{"compound": "BAlAsBi", "space_group": "P3m1", "method": "PET-OMat-S (machine-learned potential)", "E_form [eV per atom]": 0.31}
{"compound": "B4NP2As", "space_group": "Amm2", "system": "external pressure of 8 GPa", "method": "GGA-PBE", "atomic volume [Å³ per atom]": 10.4}
{"compound": "perovskite-type ScRh3B", "method": "PET-MAD-S 1.6 (machine-learned potential)", "E_form [eV per atom]": -0.80}
{"compound": "Pb4Sn2P2O13", "space_group": "Imm2", "method": "GGA-PBE", "electron effective mass m* [m₀]": 0.26}
{"compound": "TiCuAl2", "space_group": "Imm2", "system": "+1.5% strain applied along the [010] axis", "method": "GGA-PBE", "remark": "doubtful", "⟨ε⊥⟩ [%]": -0.308}
{"compound": "rock-salt SrO", "method": "GGA-PBEsol", "atomic volume [Å³ per atom]": 16.9, "expt.": "volume 17.18 Å³/atom (diffraction)"}
{"compound": "Al2NP", "space_group": "P3m1", "method": "r²SCAN", "E_form [eV per atom]": -0.84}
{"compound": "BiNbO4", "space_group": "Cmmm", "method": "SevenNet-0 (machine-learned potential)", "remark": "without LO-TO splitting", "maximum zone-center phonon frequency (no LO-TO splitting) [cm-1]": 702, "expt.": "BiNbO4 (Pnna): highest zone-centre phonon 894 cm⁻¹ (powder, Raman scattering at room temperature)"}
{"compound": "Co5PdNi", "space_group": "Cm", "system": "biaxial ε∥ = +1%, (001) plane", "method": "MACE-MPA-0 (machine-learned potential)", "atomic volume [Å³ per atom]": 11.8}
{"compound": "PdNi5Al6", "space_group": "C2/m", "system": "-1.5% biaxial strain in the (010) plane", "method": "GGA-PBEsol", "cell parameter a [angstrom]": 8.090, "b lattice parameter [angstrom]": 5.911, "lattice parameter c [angstrom]": 6.374, "density [g/cm^3]": 6.445, "average nearest-neighbour interatomic distance [angstrom]": 2.474, "shortest Ni–neighbor distance in the first coordination shell [angstrom]": 2.461}
{"compound": "SnMgO2", "space_group": "P21/m", "method": "PBEsol+D3(BJ)", "E_form [eV per atom]": -1.90}
{"compound": "Pb5CdSe6", "space_group": "C2/m", "method": "SevenNet-0 (machine-learned potential)", "atomic volume [Å³ per atom]": 29.0}
{"compound": "W3MoGe2Si6", "space_group": "C2/m", "method": "PET-OMat-S (machine-learned potential)", "B0 [GPa]": 200}
{"compound": "Ba2PSbSe6", "space_group": "Fm-3m", "system": "on the lattice of Ba2PSbS6", "method": "LDA", "N(E) within ~0.2 eV of EF [states/eV per atom]": 0.454}
{"compound": "Fe3IrNi2B6", "space_group": "Amm2", "method": "MACE-MPA-0 (machine-learned potential)", "remark": "without LO-TO splitting", "maximum zone-center phonon frequency (no LO-TO splitting) [cm-1]": 723}
{"compound": "ordered Hf0.5Ti0.5C", "space_group": "C2/m", "system": "biaxial ε∥ = +3.6%, (100) plane", "method": "PET-OMAD-S (machine-learned potential)", "atomic volume [Å³ per atom]": 11.7}
{"compound": "HfVTiO6", "space_group": "P3m1", "system": "external pressure of 15 GPa", "method": "LDA", "calculated energy band gap [eV]": 0.00}
{"compound": "CoV2Se4", "space_group": "C2/m", "system": "+1% strain applied along the [100] axis", "method": "rev-vdW-DF2", "calculated energy band gap [eV]": 0.00}
{"compound": "chalcopyrite MgSiN2", "space_group": "I-42d", "method": "GGA-PBE", "lowest zone-center optical phonon frequency (negative if imaginary) [cm-1]": 290.6, "⟨ε∞⟩": 4.451, "static refractive index n(0) averaged over directions": 2.110, "Δn (ne − no)": 0.073}
{"compound": "ordered Sc0.5Al0.5N", "space_group": "P4/mmm", "method": "RPBE", "lowest zone-center optical phonon frequency (negative if imaginary) [cm-1]": 115.2}
{"compound": "LaBiAl2O6", "space_group": "P42/mcm", "method": "r²SCAN", "electron effective mass m* [m₀]": 0.48}
{"compound": "GeAsSe", "system": "2D slab, +2% in-plane uniaxial strain perpendicular to the shortest lattice vector", "method": "GGA-PBE", "strain energy per atom [meV per atom]": 1.258, "uniaxial membrane stress (negative in compression) [N/m]": 0.502}
{"compound": "ZnTe", "method": "PBE0", "calculated energy band gap [eV]": 3.09, "expt.": "band gap 2.3 eV (zincblende)"}
{"compound": "Pb3HfZrTiO9", "space_group": "P3m1", "method": "GGA-PBEsol", "cell parameter a [angstrom]": 5.741, "lattice parameter c [angstrom]": 7.132, "density [g/cm^3]": 8.836, "average nearest-neighbour interatomic distance [angstrom]": 2.076}